WS2 (R3m): theory against experiment

Density. Calculations give 7.912 g/cm³ with PBE+D3(BJ) and 8.21 g/cm³ with HSE06+D3. Experiment gives 7.73 g/cm³ (3R).

Lattice constant c. Calculations give 18.1 Å with PBE+D3(BJ). Measurements give 18.35 Å (3R).

Lattice constant a. Calculations give 3.156 Å with PBE+D3(BJ). Measurements give 3.16 Å (3R), 3.158 Å (3R) and 3.162 Å (3R).

Band gap. Calculations give 1.47 eV with HSE06, 1.29 eV with G₀W₀@r²SCAN, by G0W0, as the ionisation rates use it, 1.30 eV with GW (G₀W₀@PBE), 1.32 eV with HSE06+D3, 1.01 eV with rSCAN and 0.88 eV with LDA. In the lab it is 2.07 eV (optical gap, 3R).

Volume. Calculations give 16.73 Å³/atom with HSE06+D3, 17.35 Å³/atom with PBE+D3(BJ) and 17.18 Å³/atom with LDA. Measurements give 17.74 Å³/atom (diffraction).

Direct gap. Calculations give 1.99 eV with LDA, 2.04 eV with rSCAN, 2.16 eV with GFN1-xTB (tight binding), 1.93 eV with PBE+D3(BJ), 2.42 eV with HSE06 and 2.50 eV with HSE06+D3. In the lab it is 2.06 eV (smallest direct gap, 3R, 77 K, A exciton transition energy, exciton binding not added).